Calculated properties

With PBE, we obtain for TaNb₄C₅ [R3̄m] ((0001)-plane biaxial strain: +3%) an a-axis length of 3.264 Å, a cell length c of 38.01 Å, a volumetric mass density of 8.703 g/cm³, an average nearest-neighbor distance of 2.266 Å, a distance from carbon to the closest atom in its first coordination shell of 2.261 Å and a longest C bond length in the first coordination shell of 2.285 Å.

Calculations on hexagonal La₂O₂S (+1.2% axial strain in the [0001] direction) with PBEsol yield an a-axis length of 4.002 Å, a cell length c of 6.954 Å, a volumetric mass density of 5.885 g/cm³, an average nearest-neighbor distance of 2.523 Å, a distance from lanthanum to the closest atom in its first coordination shell of 2.398 Å and a longest La bond length in the first coordination shell of 2.418 Å. Experimentally, unstrained La2O2S (P-3m1) has a density of 5.77 g/cm³. Experimentally, unstrained La2O2S (hexagonal, P-3m1) has a = 4.04 Å.

Calculations on m-Ni₄B₃ ((100)-plane biaxial strain: -3%) with PBE yield an a-axis length of 6.548 Å, a b-axis lattice constant of 4.747 Å, a cell length c of 7.612 Å, a volumetric mass density of 7.692 g/cm³, an average nearest-neighbor distance of 1.953 Å and a distance from boron to the closest atom in its first coordination shell of 1.847 Å. Measurements on Ni4B3 (C2/c) find a = 6.428, b = 4.88, c = 7.819 Å (crystal structure refinement, on the paper's own axes). Measurements on unstrained Ni4B3 (monoclinic, C2/c) find a density of 7.43 g/cm³ (theoretical density from lattice).

Calculations on GaAl₂B₃N₆ [Cm] (+3% axial strain in the [100] direction) with PBEsol yield an a-axis length of 10.89 Å, a b-axis lattice constant of 2.812 Å, a cell length c of 6.802 Å, a volumetric mass density of 3.979 g/cm³, an average nearest-neighbor distance of 1.667 Å and a distance from gallium to the closest atom in its first coordination shell of 1.848 Å.

Calculations on ZrMoN2 [P-3m1] (+1.5% biaxial strain in the (11-20) plane) with PBEsol yield an a-axis length of 2.961 Å, a cell length c of 5.894 Å, a volumetric mass density of 8.090 g/cm³, an average nearest-neighbor distance of 2.219 Å, a distance from molybdenum to the closest atom in its first coordination shell of 2.190 Å and a longest Mo bond length in the first coordination shell of 2.195 Å.

With PBEsol, we obtain for YSc3AlInN6 [Pmm2] (+0.8% uniaxial strain along [100]) an a-axis length of 3.219 Å, a b-axis lattice constant of 4.565 Å, a cell length c of 9.517 Å, a volumetric mass density of 5.338 g/cm³, an average nearest-neighbor distance of 2.229 Å and a distance from nitrogen to the closest atom in its first coordination shell of 2.152 Å.

Calculations on Pr₂Cr₁₇B₃ [R3̄m] with PBE yield an a-axis length of 8.947 Å and a cell length c of 12.60 Å.

Calculations on ScAuGe [P63mc] (at 10 GPa) with r2SCAN yield an a-axis length of 4.243 Å, a cell length c of 6.658 Å, a volumetric mass density of 10.06 g/cm³, an average nearest-neighbor distance of 2.618 Å, a distance from gold to the closest atom in its first coordination shell of 2.533 Å and a longest Au bond length in the first coordination shell of 2.790 Å. Measurements on ScAuGe (P63mc) at ambient pressure find a = 4.308 Å (Guinier powder X-ray diffraction).

With PBEsol, we obtain for W₂Ti₂Si₃Ge [Pmm2] an a-axis length of 3.040 Å, a b-axis lattice constant of 8.040 Å, a cell length c of 4.782 Å, a volumetric mass density of 8.811 g/cm³, an average nearest-neighbor distance of 2.602 Å and a distance from titanium to the closest atom in its first coordination shell of 2.603 Å.

Calculations on HfZrO₄ [P2₁/m] ((010)-plane biaxial strain: +1.2%) with PBE yield an a-axis length of 5.310 Å, a b-axis lattice constant of 3.575 Å, a cell length c of 7.302 Å, a volumetric mass density of 7.995 g/cm³, an average nearest-neighbor distance of 2.070 Å and a distance from hafnium to the closest atom in its first coordination shell of 2.067 Å.

With PBEsol, we obtain for HfZr [P6̄m2] (at 3 GPa) an a-axis length of 3.140 Å, a cell length c of 5.031 Å, a volumetric mass density of 10.42 g/cm³, an average nearest-neighbor distance of 3.101 Å, a distance from hafnium to the closest atom in its first coordination shell of 3.101 Å and a longest Hf bond length in the first coordination shell of 3.140 Å.

Calculations on CsPd2F5 [Imma] (+0.75% biaxial strain in the (001) plane) with PBE yield an a-axis length of 6.424 Å, a b-axis lattice constant of 8.158 Å, a cell length c of 11.30 Å, a volumetric mass density of 4.944 g/cm³, an average nearest-neighbor distance of 2.205 Å and a distance from cesium to the closest atom in its first coordination shell of 3.132 Å. Experimentally, CsPd2F5 (Imma) has a = 6.473, b = 7.853, c = 10.718 Å (diffraction, on the paper's own axes).

With PBEsol, we obtain for InAl [R3̄m] an a-axis length of 3.156 Å, a cell length c of 14.64 Å, a volumetric mass density of 5.593 g/cm³, an average nearest-neighbor distance of 3.046 Å, a distance from aluminum to the closest atom in its first coordination shell of 3.046 Å and a longest Al bond length in the first coordination shell of 3.156 Å.

Calculations on NaBa₄Bi₃O [I4/mcm] (+2% axial strain in the [001] direction) with PBEsol yield an a-axis length of 8.656 Å, a cell length c of 17.29 Å, a volumetric mass density of 6.231 g/cm³, an average nearest-neighbor distance of 2.888 Å, a distance from barium to the closest atom in its first coordination shell of 2.553 Å and a longest Ba bond length in the first coordination shell of 2.553 Å.

With PBE+D3(BJ), we obtain for MoReS2Se2 [P3m1] an a-axis length of 3.185 Å, a cell length c of 12.42 Å, a volumetric mass density of 7.674 g/cm³ and an average nearest-neighbor distance of 2.438 Å.

With PBE+U, we obtain for Li₄Ag₂CoO₄ [P4₂/nmc] an a-axis length of 7.036 Å and a cell length c of 5.459 Å.